Computed values

We ran DFT (r2SCAN) on a neutral P vacancy (site 1 of 2) in Na2CaP2O7 (space group P-1) (48-atom cell) and found that its theoretical largest energy gap near the Fermi level is 2.096 eV and its theoretical HOMO-LUMO energy gap ΔE<sub>HL</sub> is 1.431 eV.

We ran hybrid DFT (HSE06) on In6GaN7 (space group R-3) and found that its theoretical largest energy gap near the Fermi level is 1.240 eV and its theoretical HOMO-LUMO energy gap ΔE<sub>HL</sub> is 1.240 eV.

When InHg<sub>2</sub>RbTe<sub>4</sub> (space group I222, No. 23) is calculated with hybrid DFT (HSE06), the theoretical largest energy gap near the Fermi level is 2.021 eV and the theoretical HOMO-LUMO energy gap ΔE<sub>HL</sub> is 2.021 eV.

When cubic antiperovskite Ca<sub>3</sub>GeO is calculated with hybrid DFT (HSE06), the theoretical largest energy gap near the Fermi level is 0.486 eV and the theoretical HOMO-LUMO energy gap ΔE<sub>HL</sub> is 0.486 eV. In experiments on Ca3GeO (Imma), the band gap is 0.8 eV (powder, diffuse reflectance).

We ran DFT (PBEsol) on the neutral Va<sub>I</sub> defect in MnTlSbI<sub>6</sub> (space group P312, No. 149) (supercell size: 27 atoms) (remark: doubtful: the moment doesn't fit the electron count, so bands are partly filled on this k-mesh) and found that its theoretical largest energy gap near the Fermi level is 0.323 eV and its theoretical HOMO-LUMO energy gap ΔE<sub>HL</sub> is 0.000 eV.

We ran DFT-LDA on Sb substituting for Si in Bi2SiO5 (space group Cmc21) (1 in 4) and found that its theoretical largest energy gap near the Fermi level is 1.786 eV and its theoretical HOMO-LUMO energy gap ΔE<sub>HL</sub> is 0.000 eV.

We ran HISS on chalcopyrite ZnGeSb2 (space group I-42d) and found that its theoretical largest energy gap near the Fermi level is 0.923 eV and its theoretical HOMO-LUMO energy gap ΔE<sub>HL</sub> is 0.923 eV.

When AuSnSbTe3 (space group P21/m) is calculated with hybrid DFT (HSE06), the theoretical largest energy gap near the Fermi level is 0.807 eV and the theoretical HOMO-LUMO energy gap ΔE<sub>HL</sub> is 0.807 eV.

We ran hybrid DFT (HSE06) on Ag2CdGeS4 (space group I-42m) and found that its theoretical largest energy gap near the Fermi level is 1.651 eV and its theoretical HOMO-LUMO energy gap ΔE<sub>HL</sub> is 1.651 eV. As measured, Ag2CdGeS4 (orthorhombic) has a band gap of 2.32 eV.

We ran hybrid DFT (HSE06) on the As<sub>Sb</sub> defect in ScCa<sub>2</sub>SbO<sub>6</sub> (space group P2<sub>1</sub>/c, No. 14) (on 1 of 4 sublattice sites) and found that its theoretical largest energy gap near the Fermi level is 5.462 eV and its theoretical HOMO-LUMO energy gap ΔE<sub>HL</sub> is 5.462 eV.

We ran HISS on a 2D slab of CdPb<sub>3</sub>SSe<sub>3</sub> and found that its theoretical largest energy gap near the Fermi level is 1.935 eV and its theoretical HOMO-LUMO energy gap ΔE<sub>HL</sub> is 1.935 eV.

We ran DFT (r2SCAN) on a neutral Ti-on-Zn antisite in ZnTiF6 (space group Fm-3m) (32-atom cell) and found that its theoretical largest energy gap near the Fermi level is 3.904 eV and its theoretical HOMO-LUMO energy gap ΔE<sub>HL</sub> is 0.000 eV.

When wurtzite-derived Mg<sub>2</sub>PN<sub>3</sub> is calculated with hybrid DFT (HSE06), the theoretical largest energy gap near the Fermi level is 5.094 eV and the theoretical HOMO-LUMO energy gap ΔE<sub>HL</sub> is 5.094 eV. Experiment gives it a band gap of 5.3 eV (powder, N K-edge X-ray emission and absorption spectroscopy).

When Se substituting for S (4-fold site) in AgAlS2 (space group P3m1) (25% Se) is calculated with DFT (PBEsol), the theoretical largest energy gap near the Fermi level is 1.225 eV and the theoretical HOMO-LUMO energy gap ΔE<sub>HL</sub> is 1.225 eV. Experiment gives undoped AgAlS2 (chalcopyrite, I-42d) a band gap of 3.13 eV.

When In substituting for Zn in Sr2ZnTe2F2 (space group P-4m2) (1 in 4) is calculated with hybrid DFT (HSE06), the theoretical largest energy gap near the Fermi level is 1.374 eV and the theoretical HOMO-LUMO energy gap ΔE<sub>HL</sub> is 0.000 eV.

When the In<sub>Cu</sub> defect in chalcopyrite AlCuSe<sub>2</sub> (space group I-42d, No. 122) (on 1 of 10 sublattice sites) is calculated with DFT (PBEsol) (remark: doubtful), the theoretical largest energy gap near the Fermi level is 0.484 eV. Experiment gives undoped AlCuSe2 (I-42d) a band gap of 2.65 eV.

We ran hybrid DFT (HSE06) on the I<sub>Br</sub> defect (site 1 of 3) in CuK<sub>2</sub>Br<sub>3</sub> (space group Pnma, No. 62) (on 1 of 24 sublattice sites) and found that its theoretical largest energy gap near the Fermi level is 3.605 eV and its theoretical HOMO-LUMO energy gap ΔE<sub>HL</sub> is 3.605 eV.

When the B<sub>Al</sub> defect in YAP (AlYO<sub>3</sub>) (on 1 of 8 sublattice sites) is calculated with DD-RSH-CAM, the theoretical largest energy gap near the Fermi level is 8.748 eV and the theoretical HOMO-LUMO energy gap ΔE<sub>HL</sub> is 8.748 eV.

We ran hybrid DFT (HSE06) on the neutral Va<sub>As</sub> defect (site 1 of 3) in Ga<sub>3</sub>PAs<sub>2</sub> (space group C222, No. 21) (supercell size: 24 atoms) and found that its theoretical largest energy gap near the Fermi level is 0.405 eV and its theoretical HOMO-LUMO energy gap ΔE<sub>HL</sub> is 0.000 eV.

We ran DFT (PBEsol) on the neutral Va<sub>Se</sub> defect in Al<sub>2</sub>CaS<sub>2</sub>Se<sub>2</sub> (space group Cccm, No. 66) (supercell size: 56 atoms) and found that its theoretical largest energy gap near the Fermi level is 2.134 eV and its theoretical HOMO-LUMO energy gap ΔE<sub>HL</sub> is 2.134 eV.

We ran r2SCAN+D3(BJ)-ATM on the neutral Se<sub>i</sub> defect in Sr<sub>3</sub>SeF<sub>3</sub> (space group R-3, No. 148) (supercell size: 28 atoms) and found that its theoretical largest energy gap near the Fermi level is 1.925 eV and its theoretical HOMO-LUMO energy gap ΔE<sub>HL</sub> is 0.900 eV.

We ran r2SCAN+rVV10 on the Mg<sub>Ta</sub> defect in Ta<sub>2</sub>NiO<sub>6</sub> (space group P4<sub>2</sub>/mnm, No. 136) (on 1 of 8 sublattice sites) (remark: doubtful: the run may have ended in a false, metastable or unconverged electronic or spin state) and found that its theoretical largest energy gap near the Fermi level is 0.514 eV and its theoretical HOMO-LUMO energy gap ΔE<sub>HL</sub> is 0.000 eV.

When the Zn<sub>Ru</sub> defect in RuLaBa<sub>2</sub>O<sub>6</sub> (space group R-3, No. 148) (on 1 of 4 sublattice sites) is calculated with hybrid DFT (HSE06) (remark: not the ground state), the theoretical largest energy gap near the Fermi level is 1.075 eV, the theoretical HOMO-LUMO energy gap ΔE<sub>HL</sub> is 0.000 eV and the largest atomic spin magnetic moment is 1.708 μB.

When the S<sub>Te</sub> defect (site 1 of 2) in Sn<sub>2</sub>SrTe<sub>3</sub> (space group C2/m, No. 12) (on 1 of 15 sublattice sites) is calculated with hybrid DFT (HSE06) (remark: doubtful: the cells may differ in a second way, such as a distortion that only some of them made, so their differences needn't come from the stated change), the theoretical largest energy gap near the Fermi level is 1.408 eV and the theoretical HOMO-LUMO energy gap ΔE<sub>HL</sub> is 1.408 eV.

We ran r2SCAN+D3(BJ)-ATM on the Li<sub>Zn</sub> defect in PtZnLa<sub>2</sub>O<sub>6</sub> (space group C2/m, No. 12) (on 1 of 4 sublattice sites) and found that its theoretical largest energy gap near the Fermi level is 2.177 eV and its theoretical HOMO-LUMO energy gap ΔE<sub>HL</sub> is 0.000 eV.

When the Sn<sub>P</sub> defect in InNa<sub>3</sub>P<sub>2</sub>O<sub>8</sub> (space group C2/m, No. 12) (on 1 of 8 sublattice sites) is calculated with evGW0@r2SCAN (remark: doubtful), the theoretical largest energy gap near the Fermi level is 3.604 eV.

When kyanite (Al<sub>2</sub>SiO<sub>5</sub>) is calculated with hybrid DFT (HSE06), the theoretical largest energy gap near the Fermi level is 7.704 eV and the theoretical HOMO-LUMO energy gap ΔE<sub>HL</sub> is 7.704 eV. Measurements on Al2SiO5 (P-1) find a band gap of 9.4 eV (kyanite, 300 K, normal-incidence specular reflectance).

We ran hybrid DFT (HSE06) on the neutral Va<sub>Cs</sub> defect (next to 2 H) in Cs<sub>4</sub>TeHI (space group I4mm, No. 107) (supercell size: 35 atoms) (remark: doubtful: the k-mesh, or the interpolation on it, may be too coarse) and found that its theoretical largest energy gap near the Fermi level is 2.667 eV.

We ran r2SCAN+D3(BJ)-ATM on Al substituting for Zn (site 2 of 3) in Mg3Cd2Zn3Se8 (space group Pm) (1 in 6) and found that its theoretical largest energy gap near the Fermi level is 1.750 eV and its theoretical HOMO-LUMO energy gap ΔE<sub>HL</sub> is 0.000 eV.

When a neutral H interstitial in MnGeCl4 (space group C2/m) (36-atom cell) is calculated with DFT-LDA, the theoretical largest energy gap near the Fermi level is 1.671 eV and the theoretical HOMO-LUMO energy gap ΔE<sub>HL</sub> is 0.000 eV.

We ran hybrid DFT (HSE06) on the S<sub>P</sub> defect (next to 1 B) in Ga<sub>2</sub>B<sub>3</sub>P<sub>5</sub> (space group Imm2, No. 44) (on 1 of 15 sublattice sites) and found that its theoretical largest energy gap near the Fermi level is 0.443 eV and its theoretical HOMO-LUMO energy gap ΔE<sub>HL</sub> is 0.000 eV.

When SiS2 (space group P21/c) is calculated with HSE06+D3(BJ), the theoretical largest energy gap near the Fermi level is 4.115 eV and the theoretical HOMO-LUMO energy gap ΔE<sub>HL</sub> is 4.115 eV.